Computed values

We ran PBE+U on Gd3NiGe2 (Pnma) and found that its maximum local spin moment is 7.010 μB.
We ran PBEsol+U on CsCrP2Se7 (C2) (+1% uniaxial strain along [100]) and found that its maximum local spin moment is 3.180 μB.
We ran PBE+U on Re<sub>6</sub>Co<sub>2</sub>PbO<sub>18</sub> (R-3m) and found that its maximum local spin moment is 1.990 μB.
When Cu<sub>2</sub>MnF<sub>8</sub> (P2<sub>1</sub>/c) is calculated with r2SCAN, the maximum local spin moment is 2.930 μB.
When V<sub>5</sub>FeO<sub>9</sub>F<sub>3</sub> (Amm2) is calculated with r2SCAN, the maximum local spin moment is 4.110 μB.
In experiments on LaCo12B6 (R-3m), the ordered moment is 0.55 μB (for Co, 2 K, 18g site, conical structure, neutron diffraction). When LaCo<sub>12</sub>B<sub>6</sub> (R-3m) is calculated with PBE, the maximum local spin moment is 0.890 μB.
In the lab, unstrained FeP (Pnma) shows an ordered moment of 0.4 μB (for Fe, roughly, by neutron diffraction). We ran PBEsol on MnP-type iron(III) phosphide (biaxial ε<sub>∥</sub> = -3%, (010) plane) and found that its maximum local spin moment is 0.557 μB.
When MgGd<sub>4</sub>Ru (F-43m) is calculated with PBE+U, the maximum local spin moment is 7.090 μB.
When Ni<sub>7</sub>Zn<sub>5</sub>C<sub>3</sub> (Pmma) is calculated with PBE, the maximum local spin moment is 0.000 μB.
We ran PBE+U on K3BiMn2O6 (Fddd) and found that its maximum local spin moment is 4.610 μB.
When LaNdO<sub>3</sub> (P3m1) (biaxial ε<sub>∥</sub> = -0.8%, (0001) plane) is calculated with LDA, the maximum local spin moment is 2.801 μB, the strain energy is 1.647 meV/atom and the mean biaxial stress (tension positive) is -2.112 GPa.
When EuCuP (P6<sub>3</sub>/mmc) is calculated with PBEsol, the maximum local spin moment is 6.693 μB.
When VCuCl<sub>2</sub>F (C2/m) (P = 1.5 GPa) is calculated with BLYP, the maximum local spin moment is 2.668 μB.
We ran LDA on rhombohedral I4 Mn1 Pb1 (No. 166) (+1% biaxial strain in the (0001) plane) and found that its maximum local spin moment is 4.774 μB.
We ran PBEsol on BaCrO2 (P4/mmm) (-3% biaxial strain in the (001) plane) and found that its maximum local spin moment is 2.695 μB.
In experiments on unstrained K2MnF4 (K2NiF4 type, I4/mmm), the ordered moment is 4.54 μB (single crystal, for Mn, 4.2 K, neutron scattering). We ran PBEsol on K<sub>2</sub>MnF<sub>4</sub> (dipotassium manganese tetrafluoride) (I4/mmm) (biaxial ε<sub>∥</sub> = +1%, (001) plane) and found that its maximum local spin moment is 4.061 μB, its strain energy is 0.751 meV/atom and its mean biaxial stress (tension positive) is 0.750 GPa.